Calculated properties

* Mg2Zn3Se3Te2 [R3m], at 1 GPa: r2SCAN volume 26.1 Å³ per atom
* B3 BeS, biaxially strained by +1% in the (001) plane: PBEsol+D3(BJ) mean electron mass 0.36 electron masses
* Al₂Co₃Nb₃ [#155]: HSE06 energy of formation 0.07 eV per atom
* HfNbPtS6 [P3m1], -3% biaxial strain in the (0001) plane: PBEsol+DMFT computed band gap 0.00 eV
* Mg₂PSb₃ [#36]: SCAN (remark: doubtful: it includes the strain energy of another functional's geometry) energy of formation -0.03 eV per atom
* Al₂NiPt [#119]: MS-PBEl density of states within about 0.2 eV of the Fermi level 0.232 states/eV per atom, mean Fermi velocity 7.942 10⁵ m/s, energy relative to the Fm-3m structure 56.07 meV/atom
* Cu₅AgNi₂ [#12], biaxially strained by +1% in the (010) plane: PET-OMat-S (machine-learned potential) volume 12.4 Å³ per atom
* AlGaNi₂CoFeTi₂ [#25]: MVS density of states within about 0.2 eV of the Fermi level 0.460 states/eV per atom, spin polarisation near the Fermi level 37.75 %, largest spin moment on one atom 1.616 μB
* 1T-NbSe2 [P-3m1]: vdW-DF3-opt2 elastic constant C13 16.85 GPa, elastic constant C33 51.07 GPa, elastic constant C44 19.36 GPa, Poisson's ratio (Hill average) 0.213
* Sc₃Te₄ [#220]: HISS computed band gap 0.00 eV
* PtRu₆Rh [#187], at the lattice parameters of RhCo₆Pt: r2SCAN elastic constant C33 1170 GPa, elastic constant C44 226.9 GPa, Poisson's ratio (Hill average) 0.309, longitudinal speed of sound in a polycrystal 7.960 km/s, transverse speed of sound in a polycrystal 4.185 km/s, elastic Debye temperature 611.7 K
* Cu₂SrO₂ [#141], biaxially strained by +1.5% in the (100) plane: r2SCAN lattice constant c 9.990 Å, density 5.506 g/cm³, mean distance to the nearest neighbour 1.976 Å, shortest distance from O to its first shell of neighbours 1.844 Å, longest distance from O to its first shell of neighbours 1.853 Å, strain normal to the (100) plane -1.452 % [observed: unstrained Cu2SrO2 (I41/amd): a = 5.469, c = 9.826 Å (powder), density = 5.51 g/cm³ (single crystal, direct density measurement)]
* SnHgSeTe [#156]: N12 (remark: doubtful: it includes the strain energy of another functional's geometry) energy of formation -0.12 eV per atom
* MoSi2-type AlCr₂, at p = 4 GPa: HSE06 volume 12.0 Å³ per atom
* Sr₄SeTe₃ [#65], uniaxial [100] strain of -1.2%: PBEsol (remark: doubtful) mean electron mass 0.33 electron masses
* PdBa₂S [#123]: HSE06 computed band gap 0.22 eV
* K₃SeO₄F [#140], strained +1.5% in shear between [100] and [001]: PBE0@PBE computed band gap 6.94 eV
* Al₄NiPtRu₂ [#99]: r2SCAN density 8.887 g/cm³, mean distance to the nearest neighbour 2.533 Å, lattice constant a 3.017 Å, lattice constant c 11.57 Å, mean distance from the Pt site to its 14 nearest neighbours 2.787 Å
* Cu2NiO2 [C2/c], spins up-up-down-down: r2SCAN largest spin moment on one atom 1.520 μB, energy relative to the parallel start 7.227 meV per Ni atom
* Hf₃VS₄Te₄ [#156], strained +3.6% in shear between [112̄0] and [0001]: r2SCAN (remark: doubtful: the cells may differ in a second way, such as a distortion that only some of them made, so their differences needn't come from the stated change) density of states within about 0.4 eV of the Fermi level 0.308 states/eV per atom, spin polarisation near the Fermi level 35.10 %, largest spin moment on one atom 1.577 μB
* PtVHf₂ [#123]: HSE06 computed band gap 0.00 eV
* BeTe [F-43m]: GAM volume 23.6 Å³ per atom
* Co4NiSi5 [P4/m]: SevenNet-l3i5 (machine-learned potential) volume 11.0 Å³ per atom
* Li4CdN2 [C2/m], -1.2% biaxial strain in the (0001) plane: HSE06 onset of strong absorption (10 per μm) 2.856 eV, reflectance at 589 nm 21.68 %, refractive index at 589 nm 2.743, refractive index at 193 nm 1.675, extinction coefficient at 193 nm 1.394
* Ti₂CaSrO₆ [#121], at the lattice parameters of SrCaHf₂O₆: PBEsol mean electron mass 0.80 electron masses
* AlPd₃Au₃Pt [#15]: PBEsol lowest optical phonon at the zone centre (negative if imaginary) 37.69 cm⁻¹
* Mg₄SrBa₃ [#123], +3% strain along the [001] axis, no transverse cell relaxation: r2SCAN-L density of states within about 0.2 eV of the Fermi level 0.936 states/eV per atom
* InSc₂YC [#123]: PBEsol bulk modulus 97 GPa
* In₂Cu₂MgS₅ [#9]: PET-OMat-S (machine-learned potential) shear modulus (Hill average) 23.63 GPa, Young's modulus (Hill average) 62.91 GPa, highest zone-centre vibration of the computed cell 362.8 cm⁻¹, energy relative to the Cm order -0.991 meV/atom, Poisson's ratio (Hill average) 0.331, longitudinal speed of sound in a polycrystal 4.785 km/s
* AuAgRhY₃Mg₃ [#174]: MN12-SX computed band gap 0.00 eV
* TbPtP [F-43m]: PBEsol density 10.57 g/cm³, mean distance to the nearest neighbour 2.698 Å, lattice constant a 6.230 Å, mean distance from the P site to its 4 nearest neighbours 2.698 Å
* Fe₄ScSrGe₄ [#12]: SCAN net moment 0.88 μB per atom